Calculations on Nb$_5$ZrCN$_5$ (No. 156) (+2% uniaxial deformation along [11$\bar{2}$0]) with PBEsol yield a volume of 10.8 Å³ per atom.

Calculations on NiCoIrTi (No. 47) with SevenNet-l3i5 (machine-learned potential) yield a volume of 12.8 Å³ per atom.

With PBE, we obtain for WMoS6 (P4mm) a volume of 29.5 Å³ per atom.

With rigid-ion Morse (force field), we obtain for SnTiO$_4$ (No. 65) a volume of 11.2 Å³ per atom.

Calculations on hexagonal gadolinium sesquioxide (+2.4% uniaxial deformation along [0001]) with PBE yield a volume of 14.6 Å³ per atom. Experiment gives unstrained Gd2O3 (Ia-3) a volume of 15.70 Å³/atom (diffraction).

Calculations on cubic zirconium(IV) oxide (No. 225) with PW91 yield a volume of 11.0 Å³ per atom. Experiment gives it a volume of 11.34 Å³/atom (diffraction).

With PBEsol, we obtain for PSN (No. 123) a volume of 13.3 Å³ per atom.

With PBE, we obtain for Sc2PbSe4 (Pnma) a volume of 25.1 Å³ per atom.

With PET-OMat-S (machine-learned potential), we obtain for tetragonal WO3 (P4/ncc) a volume of 14.3 Å³ per atom. Measurements on it find a volume of 13.74 Å³/atom (diffraction).

With PBEsol, we obtain for Si$_2$CGe (No. 156) ((0001) in-plane biaxial strain of +2%) a volume of 16.2 Å³ per atom.

Calculations on Ag$_2$NaSbTe$_4$ (No. 121) with PET-OMAD-S (machine-learned potential) yield a volume of 34.3 Å³ per atom.

With MACE-MPA-0+D3(BJ) (machine-learned potential), we obtain for In2SSe2 (P3m1) (at 3 GPa) a volume of 22.7 Å³ per atom.

With PET-OMat-S (machine-learned potential), we obtain for WZrO$_4$ (No. 7) a volume of 11.8 Å³ per atom.

Calculations on Hg$_3$MgSe$_2$Te$_2$ (No. 156) with PET-OMat-S (machine-learned potential) yield a volume of 33.1 Å³ per atom.

Calculations on AlInO$_3$ (No. 155) (ordering with R32 symmetry, 75% of pairs unlike) with PBE yield a volume of 10.9 Å³ per atom.

Calculations on SiGa (No. 216) with PET-OMAD-S (machine-learned potential) yield a volume of 21.7 Å³ per atom.

Calculations on perovskite magnesium metagermanate (No. 62) (-1.5% uniaxial deformation along [001]) with MACE-MPA-0 (machine-learned potential) yield a volume of 9.4 Å³ per atom. Measurements on unstrained MgGeO3 (C2/c) find a volume of 10.88 Å³/atom (293 K, diffraction).

Calculations on kesterite copper zinc tin sulphide (-2.25% uniaxial deformation along [001]) with PBE yield a volume of 20.6 Å³ per atom. In the lab, unstrained Cu2ZnSnS4 (I-4) shows a volume of 20.02 Å³/atom (293 K, diffraction).

Calculations on AgLi$_5$Cl$_6$ (No. 12) ((010) in-plane biaxial strain of -1%) with LDA yield a volume of 16.0 Å³ per atom.

Calculations on CoTa2O6 (C2/m) with CHGNet 0.3.0 (machine-learned potential) yield a volume of 12.6 Å³ per atom. In experiments on CoTa2O6 (P42/mnm), the volume is 11.43 Å³/atom (diffraction).

With revTPSS, we obtain for WGa$_3$Al$_3$O$_{12}$ (No. 146) a volume of 9.6 Å³ per atom.

Calculations on CoRh (No. 166) (under an applied pressure of 3 GPa) with MACE-MPA-0 (machine-learned potential) yield a volume of 12.8 Å³ per atom.

With PET-OMat-S (machine-learned potential), we obtain for T2-Ta$_5$B$_2$Si a volume of 14.1 Å³ per atom.

With MEAM (force field), we obtain for 2H-aluminium nitride ((0001) in-plane biaxial strain of -0.8%) a volume of 10.4 Å³ per atom. Experiment gives unstrained AlN (P63mc) a volume of 10.43 Å³/atom (diffraction).

With PBE, we obtain for In$_4$P$_3$N (No. 215) a volume of 23.5 Å³ per atom.

Calculations on ZnO (P42/mnm) with r2SCAN yield a volume of 12.3 Å³ per atom. Experimentally, ZnO (P63mc) has a volume of 11.90 Å³/atom (293 K, diffraction).

Calculations on TaLa$_2$SbO$_8$ (No. 8) ((010) in-plane biaxial strain of +2%) with PBEsol yield a volume of 13.9 Å³ per atom.

With PBEsol, we obtain for Co$_6$NbTa (No. 123) ((001) in-plane biaxial strain of -0.8%) a volume of 11.5 Å³ per atom.

Calculations on Pt$_3$PdSi$_4$ (No. 38) with MACE-MPA-0 (machine-learned potential) yield a volume of 14.4 Å³ per atom.

With optB88-vdW, we obtain for FeMnSr$_2$O$_6$ (No. 225) a volume of 11.3 Å³ per atom.

Calculations on PbSiGe$_2$ (No. 160) (-2% uniaxial deformation along [1$\bar{1}$00]) with PET-OMat-S (machine-learned potential) yield a volume of 27.1 Å³ per atom.

With PET-MAD-S 1.6 (machine-learned potential), we obtain for cubic aluminum monophosphide a volume of 20.5 Å³ per atom.